Computed values

When Ta1 Ti1 W6 in P4/mmm is calculated with mBEEF, the volume is 15.6 Å³ per atom. When Sc1 Zr4 in I4/m is calculated with PET-OMAD-S (machine-learned potential), the volume is 22.3 Å³ per atom. When Li2 S3 Se1 Ta2 in P3m1 is calculated with r2SCAN+rVV10+SOC, the formation energy is -1.42 eV per atom. When La1 Pt2 Zn2 in Fmmm is calculated with DFT-HSE06, the volume is 19.6 Å³ per atom. When In6ZnGeN8 in P-42m is calculated with DFT-r2SCAN, the volume is 14.5 Å³ per atom. We ran PET-OMat-S (machine-learned potential) on Mn4 Sc1 Ti1 in F-43m ((111) biaxial strain, ε_∥ = -3%, ε_⊥ = 0) and found that its energy relative to the unstrained cell is 29.92 meV/atom and its mean in-plane stress, positive in tension is -13.23 GPa. When Ag1 La1 Sr1 Y1 in P4mm (constrained to the CaLaYAg lattice) is calculated with DFT-r2SCAN (remark: doubtful), the mean Fermi velocity is 2.700 10⁵ m/s. When Au2 Br4 Cs1 Rb5 in C2/m is calculated with DFT-r2SCAN (remark: doubtful), the hole mass (harmonic mean over directions) is 1.544 m_e. We ran DFT (LDA) on N6 Ta3 Ti1 V2 in P-6 and found that its density of states within about 0.4 eV of the Fermi level is 0.165 states/eV per atom. When Pb7 S2 Se1 Te4 in R3m is calculated with DFT-r2SCAN, the hole mass (harmonic mean over directions) is 0.183 m_e. In the lab, Fe2 Na2 O1 Se2 (I4/mmm) shows a = 4.107, c = 14.641 Å (300 K, powder X-ray diffraction). When Fe2 Na2 O1 Se2 in I4/mmm is calculated with DFT-r2SCAN, the lattice constant a is 4.081 Å, the lattice constant c is 14.65 Å, the density is 4.513 g/cm³ and the mean distance to the nearest neighbour is 2.373 Å. When Ca1 Pb1 Se2 in R-3m is calculated with DFT-PBEsol, the volume is 27.0 Å³ per atom. When Pd2Au3In3 in P-62m is calculated with DFT-r2SCAN (remark: without LO-TO splitting), the highest zone-center phonon is 183 cm⁻¹. When Ge1 S5 Sr4 in I4 (under 2 GPa pressure) is calculated with DFT-r2SCAN, the lattice constant a is 9.298 Å, the lattice constant c is 5.930 Å, the density is 3.780 g/cm³ and the mean distance to the nearest neighbour is 2.799 Å. We ran DFT-r2SCAN on Ba1 Ga1 Ni1 in P-6m2 and found that its density is 5.826 g/cm³, its mean distance to the nearest neighbour is 2.768 Å, its lattice constant a is 4.180 Å, its lattice constant c is 5.004 Å and its mean distance from the Ga site to its 3 nearest neighbours is 2.414 Å. When Al5 Co4 Pt1 in P4/mmm (under +1.12% shear between [110] and [001]) is calculated with DFT-PBEsol, the density of states within about 0.2 eV of the Fermi level is 0.350 states/eV per atom, the energy relative to the unstrained cell is 0.587 meV/atom and the shear stress is 1.411 GPa.